Simulation summary

Crystal & Symmetry & Case & experiment & Functional & Remark & Result \\
\hline
Y3Sc2InP6 & P3m1 & neutral P-on-Y antisite (site 3 of 3), 48-atom cell & - & PBEsol & - & density of states within about 0.4 eV of the Fermi energy 0.213 states/eV per atom \\
Hf2Ti2NbN5 & Imm2 & neutral Hf-on-Nb antisite, 50-atom cell, from the pure elements & - & PET-OMat-S (machine-learned potential) & - & E_form -1.83 eV \\
ordered Zn0.5Hg0.5S0.5Te0.5 & R3m & - & - & r2SCAN & - & maximum zone-centre vibrational frequency of the computational cell 297.0 cm⁻¹ \\
ordered Ga0.6Al0.4N & I-4m2 & zinc atom occupying an aluminum lattice site, 10% Zn doping & - & PBEsol & doubtful & net μ_spin per cell 0.495 μ_B; largest local spin magnetic moment μ_spin 0.046 μ_B \\
CdFeO2 & R-3m & N substituting for O, 25% N & - & PBE & - & ⟨dNN⟩ (dopant site, 6-fold coordination) 2.242 Å; change in cell volume per atom -1.639 % \\
Ge2Sb2Te5 & Cm & (010) face, 12.0 Å slab & - & HSE06 & - & CBM depth below vacuum 3.97 eV \\
BiLiPd2 & P4/mmm & (110) face, 7.2 Å slab & - & PBEsol & - & work function Φ 4.31 eV \\
Fe & - & film with its surfaces parallel to the (001) planes, with a thickness of about 14 Å & - & PBEsol & doubtful & net magnetic moment μ 1.21 μ_B/atom \\
ordered SnS0.5Se0.5 & Pmn2_1 & (100) face, 4.1 Å slab & - & PBEsol & - & average nearest-neighbor distance 2.664 Å; z_max − z_min of the slab's atomic positions 3.272 Å; shortest nearest-neighbor distance 2.635 Å \\
1T-TiS2 & P-3m1 & under +1.5% of biaxial strain in the (0001) plane & - & r2SCAN+rVV10 & doubtful & density of states within about 0.4 eV of the Fermi energy 0.141 states/eV per atom \\
NiCoB & Fmmm & - & - & vdW-DF-cx & - & density of states within about 0.4 eV of the Fermi energy 0.999 states/eV per atom; spin polarization near EF -19.17 %; largest local spin magnetic moment μ_spin 0.637 μ_B \\
ordered LiFeP0.5As0.5 & P4mm & - & - & PET-OMat-S (machine-learned potential) & - & mean atomic volume 14.0 Å^3/atom \\
WGeSi & - & film with its surfaces parallel to the (110) planes, thickness of about 14 Å, with substitution of the outermost Ge by Pt & - & PBEsol & - & work function Φ 5.13 eV \\
Nb2TaC3 & Immm & - & - & PBE & - & E_form -0.63 eV atom⁻¹ \\
NaBiF6 & Fm-3m & - & - & HSE06 & - & calculated max. energy gap near EF 5.398 eV; calculated E_gap (HOMO-LUMO) 5.087 eV \\
Mg3ZnO4 & Pm-3m & - & - & HSEsol & - & calculated max. energy gap near EF 3.837 eV; calculated E_gap (HOMO-LUMO) 3.837 eV \\
Ni3Pt2 & C2/m & (001) face, 8.3 Å slab & - & PBEsol & - & work function Φ 4.93 eV \\
quartz-type GeO2 & - & - & band gap = 6.6 eV (hexagonal, quartz type) & PBE & - & calculated max. energy gap near EF 3.434 eV; calculated E_gap (HOMO-LUMO) 3.434 eV \\
ordered In0.125Ga0.625Al0.25P0.75Sb0.25 & Pm & - & - & PBEsol & - & crystallographic density Dx 4.316 g/cm3; average nearest-neighbor distance 2.408 Å; cell length a 6.906 Å; cell parameter along the b axis 4.001 Å; c-axis lattice parameter 13.38 Å; β (conventional cell) 99.95 deg \\
Ag3Mg & I4/mmm & neutral vacancy on the silver sublattice (site 2 of 2), 32-site supercell, μ_Ag at the Ag-rich limit & - & PET-MAD-S 1.6 (machine-learned potential) & - & E_form 0.82 eV \\
eta2-CuAl & - & - & volume = 14.03 Å³/atom (diffraction) & MACE-MPA-0 (machine-learned potential) & - & mean atomic volume 14.0 Å^3/atom \\
NiPdGe & Pmn2_1 & neutral germanium antisite on the palladium site (site 1 of 2), 24 atoms per supercell & - & r2SCAN & - & density of states within about 0.4 eV of the Fermi energy 0.407 states/eV per atom \\
Y2C electride & - & (11-20) face, 3.6 Å slab & Y2C (R-3m): work function = 2.9 eV (polycrystal, photoelectron spectroscopy) & r2SCAN & - & work function Φ 2.64 eV \\
MgCu2ZnO4 & Pmmm & - & - & LDA & - & mean atomic volume 9.1 Å^3/atom \\
L12 Fe3Al & - & (111) face, 8.3 Å slab & - & LDA & - & net magnetic moment μ 1.75 μ_B/atom \\
AgHF2 & R-3m & (10-10) face, 8.9 Å slab & - & PBE+D4 & - & valence band maximum below the vacuum level 6.47 eV \\
graphite (C) & P6_3/mmc & neutral interstitial fluorine, 48 atoms per supercell & - & rev-vdW-DF2 & - & largest displacement magnitude among host-lattice atoms 0.235 Å \\
vaesite (NiS2) & - & selenium atom occupying a sulfur lattice site, 1/16 substitution & - & PBEsol & - & ΔE_sub 0.26 eV \\
ordered Sn0.125Ge0.625Si0.25 & P3m1 & neutral vacancy on the germanium sublattice (site 2 of 5), 32 atoms per supercell & - & PBE & - & average outward displacement of the defect's nearest neighbors 0.471 Å; largest displacement magnitude among host-lattice atoms 0.813 Å \\
SnTiSr2O6 & P4/mbm & (100) face, 8.5 Å slab & - & r2SCAN & - & valence band maximum below the vacuum level 6.43 eV \\
Co4NbTi & F-43m & neutral cobalt antisite on the niobium site, 24 atoms per supercell & - & PBEsol & - & average outward displacement of the defect's nearest neighbors -0.053 Å; largest displacement magnitude among host-lattice atoms 0.213 Å \\
Cs2TiF6 & P-3m1 & O substituting for F, 5.56% O & - & PBEsol & - & net μ_spin per cell 1 μ_B; largest local spin magnetic moment μ_spin 0.750 μ_B \\